Calculated properties

formula, space group, experimental value, theory, calculated Eg [eV]
SbO2, Pna21, "band gap = 3.26 eV (powder, UV-vis absorption at room temperature)", B3LYP, 3.54